DFT results

[PET-OMat-S (machine-learned potential)] Ir6MoMn in P-6m2, (1+1) SL: volume = 14.3 Å^3/atom
[r²SCAN] Al2InNAsP in Pm, (1+1) SL: R(589 nm) = 25.80 %, real refractive index (589 nm) = 3.042, k at 589 nm = 0.250, real refractive index (193 nm) = 1.820, k at 193 nm = 2.355
[r²SCAN+D3(BJ)] MoZrSe4 in Cm: mean density of states in a window of roughly ±0.4 eV centred on EF = 0.526 states/eV per atom
[GGA-PBEsol] delafossite AlCuO2 in R-3m: strong-absorption onset (α = 10 μm⁻¹) = 2.594 eV, R(589 nm) = 21.98 %, real refractive index (589 nm) = 2.765, k at 589 nm = 0.000, real refractive index (193 nm) = 1.589, k at 193 nm = 0.793
[rMS-RPBEl] AlIrFeTi in F-43m: volume = 13.2 Å^3/atom
[r²SCAN] scheelite-type MoSrO4 in I4_1/a: volume = 14.7 Å^3/atom [measured: volume = 14.59 Å³/atom (diffraction)]
[GGA-PBEsol] CsCN in R3m: ΔHf = -0.24 eV/atom [measured: CsCN (Pm-3m): formation enthalpy = -27 kcal/mol (298 K)]
[PBEsol+DMFT] Ti2ON in P4/mmm: largest screened d-shell local moment in the paramagnetic phase = 0.213 Bohr magnetons, largest equal-time local magnetic moment of any d shell = 1.510 Bohr magnetons, mass enhancement m*/m = 1.321
[optB88-vdW] Sn2Pd3Ni3 in Pmm2, (1+1) SL (remark: doubtful: it includes the strain energy of another functional's geometry): ΔHf = -0.18 eV/atom
[r²SCAN] CoFeRu4Sc6 in P4/mmm, (2+2) SL (remark: doubtful): mean density of states in a window of roughly ±0.4 eV centred on EF = 0.696 states/eV per atom, DOS spin polarization near EF = -17.70 %, max. atomic spin moment ms = 2.444 Bohr magnetons
[MACE-MPA-0 (machine-learned potential)] Co3PtZr2Ge4 in P-4m2: elastic stiffness constant C44 = 58.47 GPa, maximum zone-centre vibrational frequency of the computational cell = 330.7 1/cm, Poisson's ratio (Hill) = 0.383, longitudinal wave speed cL in a polycrystal = 5.029 km s⁻¹, vt (polycrystal) = 2.188 km s⁻¹, Debye temperature derived from elastic moduli = 295.8 K
[GGA-PBEsol] PbInPt5Cu5 in Pmm2, (2+2) SL: volume = 14.7 Å^3/atom